Computed values

EAM (force field) run on TaAu in #129, uniaxial [100] strain of -1.2% (remark: without LO-TO splitting) finished: ω_max(Γ) = 134 cm-1
DFT (PBEsol) run on CaCu2SiS4 in #121 (remark: without LO-TO splitting) finished: ω_max(Γ) = 511 cm-1
DFT (PBEsol) run on NiAg5 in #65, ε_biax = -0.75% in the (001) plane (remark: without LO-TO splitting) finished: ω_max(Γ) = 194 cm-1
MACE-MPA-0 (machine-learned potential) run on MgLaNi2P2 in #164, ε_biax = -1.5% in the (11-20) plane (remark: without LO-TO splitting) finished: ω_max(Γ) = 311 cm-1
MACE-MPA-0 (machine-learned potential) run on ordered Ba0.5Sr0.5Te in #166, uniaxial [11-20] strain of +1.5% (remark: without LO-TO splitting) finished: ω_max(Γ) = 124 cm-1
optB88-vdW run on CuPF6 in #225 (remark: without LO-TO splitting) finished: ω_max(Γ) = 726 cm-1
DFT (PBEsol) run on MgCd3SeSTe2 in Pm (remark: without LO-TO splitting) finished: ω_max(Γ) = 304 cm-1
r2SCAN+D3(BJ) run on BiSb3P4Te4 in #1 (remark: without LO-TO splitting) finished: ω_max(Γ) = 415 cm-1
PET-OMat-S (machine-learned potential) run on Co2TaSi2 in I4/mmm (remark: without LO-TO splitting) finished: ω_max(Γ) = 542 cm-1
PET-OMat-S (machine-learned potential) run on Rb2CuBi in #63 (remark: without LO-TO splitting) finished: ω_max(Γ) = 202 cm-1
EAM (force field) run on L12 Ni3Al, ε_biax = +1.2% in the (110) plane (remark: without LO-TO splitting) finished: ω_max(Γ) = 373 cm-1
DFT (r2SCAN) run on FeIn in P6/mmm (remark: without LO-TO splitting) finished: ω_max(Γ) = 279 cm-1
PET-MAD-S 1.6 (machine-learned potential) run on CdSe in #11, pressurized to 1.5 GPa (remark: without LO-TO splitting) finished: ω_max(Γ) = 238 cm-1
DFT (r2SCAN) run on Au2ZnGeS4 in #121, in the unit cell of Ag2ZnGeS4 (remark: without LO-TO splitting) finished: ω_max(Γ) = 352 cm-1
DFT (r2SCAN) run on NbMo4 in #166 (remark: without LO-TO splitting) finished: ω_max(Γ) = 248 cm-1
MACE-MPA-0 (machine-learned potential) run on PtCuAg2 in #99 (remark: without LO-TO splitting) finished: ω_max(Γ) = 191 cm-1
DFT (LDA) run on beta-Sn in #141, ε_biax = -2% in the (110) plane (remark: without LO-TO splitting) finished: ω_max(Γ) = 139 cm-1 [experiment: Sn (β-Sn, I41/amd): highest zone-centre phonon 126.6 cm⁻¹ (Γ5 mode, zero-pressure value of fit to pressure data, Raman spectroscopy)]
DFT (r2SCAN) run on PdCu4 in #87, uniaxial [001] strain of +0.75% (remark: without LO-TO splitting) finished: ω_max(Γ) = 226 cm-1
PET-MAD-S 1.6 (machine-learned potential) run on ordered Cd0.2Zn0.8Se0.2Te0.8 in #160, ε_biax = +2.4% in the (10-10) plane (remark: without LO-TO splitting) finished: ω_max(Γ) = 211 cm-1
DFT (PBEsol) run on FeCoAl2 in Fm-3m (remark: without LO-TO splitting) finished: ω_max(Γ) = 371 cm-1
DFT (PBEsol) run on MgGeTe2 in #166 (remark: without LO-TO splitting) finished: ω_max(Γ) = 211 cm-1
DFT (r2SCAN) run on AgMn2TlTe4 in I-42m (remark: without LO-TO splitting) finished: ω_max(Γ) = 187 cm-1
r2SCAN+D3(BJ) run on 3R-MoSe2, uniaxial [1-100] strain of +1.5% (remark: without LO-TO splitting) finished: ω_max(Γ) = 352 cm-1 [experiment: MoSe2 (monolayer, P63/mmc): highest zone-centre phonon 355.1 cm⁻¹ (monolayer, 4 K, near-resonant Raman)]
DFT (PBEsol) run on Ti4GaSn in #187, ε_biax = -3% in the (11-20) plane (remark: without LO-TO splitting) finished: ω_max(Γ) = 351 cm-1
DFT (PBEsol) run on TeN2 in #227 (remark: without LO-TO splitting) finished: ω_max(Γ) = 1004 cm-1
DFT (PBEsol) run on ordered InP0.8Sb0.2 in #119, ε_biax = -2% in the (001) plane (remark: without LO-TO splitting) finished: ω_max(Γ) = 325 cm-1
DFT (PBEsol) run on ScCoFeGe2 in #119, ε_biax = -1.5% in the (001) plane (remark: without LO-TO splitting) finished: ω_max(Γ) = 350 cm-1
DFT (PBEsol) run on MgZrTeO6 in #149, ε_biax = +3% in the (11-20) plane (remark: without LO-TO splitting) finished: ω_max(Γ) = 646 cm-1
Stillinger-Weber (force field) run on HgZn2Te3 in #5 (remark: doubtful; without LO-TO splitting) finished: ω_max(Γ) = 235 cm-1
vdW-DF2 run on ordered Sn0.125Ge0.125Si0.75 in #25, +4.5% shear deformation between [010] and [001] (remark: without LO-TO splitting) finished: ω_max(Γ) = 457 cm-1
hybrid DFT (HSE06) run on FeCuN in #129 (remark: doubtful; without LO-TO splitting) finished: ω_max(Γ) = 545 cm-1
DFT (PBEsol) run on CrVO4-type InVO4, under uniaxial strain of +1.6% in the [100] direction, other dimensions fixed (remark: without LO-TO splitting) finished: ω_max(Γ) = 927 cm-1 [experiment: unstrained InVO4 (Cmcm): highest zone-centre phonon 918 cm⁻¹ (Raman)]